Formula; Symmetry; Case; Theory; Computed energy band gap [eV]; experiment
LuBrI2; P21/m; fixed LaBrI2 cell; r²SCAN+D3(BJ); 2.56; -
Y2Cu3Si; R-3m; -; HSE12s; 0.00; -
Au2S (gold(I) sulfide); Pn-3m; uniaxial [111] strain of +0.8%; HSE06; 3.01; -
CuSe2 (copper diselenide); P63/mmc; -; HSE06; 0.00; CuSe2 (Pa-3): band gap = 0 eV (a metal, no gap)
Co4Rh; I4/m; -; WC; 0.00; -
Rh4NiAu; P4/mmm; -; HSE06; 0.00; -
Ba4SbTe2Cl; I4/mmm; -; HSE06; 1.22; -
Co2PdPt5; I4/mmm; +1.2% uniaxial strain along [001]; LDA (VWN); 0.00; -
Mg2NaAlTe4; I-42m; on the lattice of Mg2AgAlTe4; r2SCAN; 3.17; -
Ti2InN; R-3m; -; PBEsol+DMFT; 0.00; Ti2InN (Cr2AlC type, P63/mmc): band gap = 0 eV (a metal, no gap)
ZnHfN2; P3m1; -; QSGW; 3.75; -
PF5 (phosphorus pentafluoride); P63/mmc; P = 0.5 GPa; revM11; 15.74; -
BaCd2O3; P-3m1; fixed SrCd2O3 cell; DD-r²SCANH; 2.91; -
Sr2CaO3; P-3m1; ε_biax = +0.5% in the (0001) plane; M06; 5.57; -
Mo2WRu3Ni6; C2/m; -3.6% biaxial strain in the (001) plane, other dimensions held; HISS; 0.00; -
27R-silicon carbide; R3m; uniaxial [1-100] strain of -3%; HSE06; 2.49; unstrained SiC (6H, P63mc): band gap = 3.05 eV (298 K)